Computed values

According to TM, galena (lead monosulfide) has a theoretical energy band gap of 0.38 eV. Experimentally, it has a band gap of 0.41 eV (powder, diffuse reflectance).

According to r²SCAN+D3(BJ)-ATM, KMgBiCl₆ in P312 has a CBM effective mass of 1.33 m₀.

At the r2SCAN level, MoSnO₄ in P2₁3 shows a theoretical energy band gap of 3.23 eV.

At the SCAN level, HgCuSe₂ in P3m1 shows a density of states N(E) averaged over approximately EF ± 0.2 eV of 0.584 states/eV per atom.

According to r²SCAN+rVV10, monoclinic scandium sesquioxide (ε_[001] = +0.75%, uniaxial) has an E_strained − E_unstrained of 0.610 meV/atom and an axial stress under uniaxial loading (tensile positive) of 2.376 GPa.

At the r2SCAN level, W₂MoSiC₄ in P3m1 (remark: without LO-TO splitting) shows an ω_max(Γ) of 776 1/cm.

At the PET-OMat-S (machine-learned potential) level, RbCdCl₃ (rubidium cadmium trichloride) in P6₃/mmc shows a cell volume per atom of 31.0 Å^3/atom. In experiments on RbCdCl3 (Pnma), the volume is 26.90 Å³/atom (diffraction).

According to HSE06, Sm6ZnCu2Al3 in Cmmm has a density of states N(E) averaged over approximately EF ± 0.4 eV of 0.802 states/eV per atom, a DOS spin polarization near EF of 34.23 % and a highest spin magnetic moment among all atomic sites of 5.837 μ_B.

At the HSE06 level, Pd₂Sn₂SeS₅ in Cm (remark: doubtful: it includes the strain energy of another functional's geometry) shows an enthalpy of mixing ΔH_mix from the C2/m end members PdSnSe₃ and PdSnS₃ of -2.330 meV/atom.

At the MACE-MPA-0 (machine-learned potential) level, BaSnO₃ (barium metastannate) in R-3 shows a formation energy from the elements of -2.26 eV atom⁻¹.

At the PET-OMat-S (machine-learned potential) level, ZrVRu₂ in P4/mmm shows a bulk modulus B0 of 197 GPa.

At the PBEsol level, Si3C in C2/m (+0.75% biaxial strain in the (001) plane) shows a density of states N(E) averaged over approximately EF ± 0.2 eV of 0.268 states/eV per atom.